Cs2SnO12H6 (P-3): calculated and measured properties

### Volume
| source | value | notes |
|---|---|---|
| r²SCAN+rVV10 | 11.71 Å³/atom | calculated |
| lab | 12.02 Å³/atom | 150 K, diffraction |